Simulation summary

crystal & symmetry & case & measured & theory & remark & result \\
\hline
RuIr & P-3m1 & - & - & PBE & - & near-Fermi-level density of states (DOS, window half-width ≈ 0.2 eV) 0.862 states/eV per atom; Fermi velocity averaged over the Fermi surface 5.318 10⁵ m/s \\
lead zirconium niobium oxide Pb$_{2}$ZrNbO$_{6}$ & #123 & under biaxial strain of +2% in the (001) plane, other dimensions fixed & - & r2SCAN & - & near-Fermi-level density of states (DOS, window half-width ≈ 0.2 eV) 0.470 states/eV per atom; strain energy E$_{s}$ 13.55 meV atom⁻¹; mean biaxial stress (tension positive) 7.696 GPa \\
CdCl$_{2}$ (cadmium chloride) & #58 & cell parameters taken from CaCl$_{2}$ & - & PBEsol & - & mean nearest-neighbour distance 2.671 Å; ⟨d⟩ from the Cd site to its 6 NNs 2.701 Å \\
titanium hafnium silicide TiHfSi$_{4}$ & #22 & - & - & PBE & doubtful: it includes the strain energy of another functional's geometry & enthalpy of formation -0.50 eV atom⁻¹ \\
Al3InP4 & P-43m & +1% biaxial strain in the (001) plane, other dimensions held & - & B3LYP & - & calculated VBM–CBM gap 3.11 eV \\
ZrCu2Hg & Fm-3m & - & - & SCAN & - & enthalpy of formation -0.22 eV atom⁻¹ \\
L12 Au3Ni & Pm-3m & at 2 GPa & - & PBEsol & doubtful & near-Fermi-level density of states (DOS, window half-width ≈ 0.2 eV) 0.600 states/eV per atom \\
silver sodium chloride AgNaCl$_{2}$ & #166 & - & - & PBE+D3 & - & enthalpy of formation -1.25 eV atom⁻¹ \\
P$_{5}$Cl$_{2}$ & #166 & - & - & PBE+D3(BJ) & - & near-Fermi-level density of states (DOS, window half-width ≈ 0.2 eV) 0.359 states/eV per atom \\
Ge8SSe7 & Cm & -0.75% uniaxial strain along [010] & - & rev-vdW-DF2 & - & V/N 23.3 A^3/atom \\
NaCl-type neodymium monosulfide & - & - & volume 22.92 Å³/atom (diffraction) & PBE & - & V/N 24.2 A^3/atom \\
Ge$_{7}$Si & #12 & biaxially strained by +1% in the (001) plane & - & PBEsol & - & V/N 22.9 A^3/atom \\